Mg2CdZnO4 in R-3m, (11-20) surface, 7.7 Å film / DFT (PBEsol) / electron affinity (EA) 4.17 eV
CdZn5O6 in P3m1, Cl substituting for O (site 4 of 6), 1 in 18 / MACE-MPA-0 (machine-learned potential) / energy of substitution 1.77 eV
SnSiO4 in Pmn21 / DFT (LDA) / atomic volume 9.6 Å³/atom
NbWO4(010) surface in Cmmm, 10.6 Å thin film / DFT (PBEsol) / mean NN distance 1.954 angstrom / slab thickness d between the centres of the outermost atoms 9.897 angstrom / shortest interatomic distance 1.877 angstrom
ordered In0.2Ga0.8Sb(11-20) surface in R3m, 4.4 Å thin film / DFT (PBEsol) / ionisation energy 4.83 eV
B20 cobalt monosilicide(001) surface in P213, 8.8 Å thin film / DFT (r2SCAN) / WF 4.55 eV [experiment: CoSi (P213): work function = 4.87 eV (polycrystal)]
Pt2Ge in P31m, neutral V(Pt) (10-fold site), 27-atom supercell, Ge-rich conditions / DFT (r2SCAN) (remark: doubtful: it includes the strain energy of another functional's geometry) / energy of formation -0.34 eV
rhombohedral indium monoselenide, freestanding sheet, 2-layer / PBE+D3 / electron affinity (EA) 4.59 eV [experiment: InSe (layered, R3m): electron affinity = 4.45 eV (few layers)]
PdIr in R-3m, (10-11) surface, 9.4 Å film / r2SCAN+SOC / density of states within about 0.2 eV of the Fermi energy 1.221 states/eV per atom
ordered In0.75Ga0.25P in Amm2 / DFT (PBEsol) / B0 70 GPa
WSSe, neutral Se(S) in a sheet, supercell of 36 atoms at an in-plane biaxial strain of -1% / DFT (PBE) (remark: doubtful) / ionisation energy 5.00 eV
RuIrW2O10 in Cm / DFT (PBE) / mean bond length at the Ir site for 6-fold coordination 1.989 angstrom / mean bond length at the Ru site for 6-fold coordination 1.975 angstrom